DFT results

With DFT-PBEsol, we obtain for ScZrCoZn (space group P4mm) a formation enthalpy of -0.33 eV atom⁻¹. With DFT-PBEsol, we obtain for ZrNi8 (space group I4/mmm) (in the ZrIr8 lattice) a total magnetic moment per atom of 0.32 μB/atom. Experimentally, unstrained HfS2 (P-3m1) has a band gap of 2.02 eV (300 K, transmittance and thermoreflectance). Calculations on 1T-hafnium disulphide (space group P-3m1) (+2% uniaxial strain parallel to [0001]) with HSE06+D3 yield a calculated bandgap energy of 1.97 eV. With PET-OMat-S (machine-learned potential), we obtain for K2PdCu2Cl8 (space group C2/m) a formation enthalpy of -1.11 eV atom⁻¹. With DFT-PBEsol, we obtain for Pt7In3 (space group C2/m) (at 10 GPa) a mean density of states in a window of roughly ±0.2 eV centred on EF of 0.525 states/eV per atom. Calculations on Sr4IrAg3 (space group R-3m) with r2SCAN-L yield an average volume per atom of 28.0 Å^3/atom. With r2SCAN+rVV10, we obtain for HfTi2PtSe8 (space group P2/m) (shear strain of +3.6% between the [100] and [010] directions) an average nearest-neighbor distance ⟨dNN⟩ of 2.555 Å, a shortest Hf nearest-neighbour distance of 2.628 Å and a longest Hf bond length in the first coordination shell of 2.663 Å. With SevenNet-l3i5 (machine-learned potential), we obtain for BaCuPS4 (space group I-4) a lowest zone-centre optic mode frequency (negative when imaginary) of 32.60 cm-1.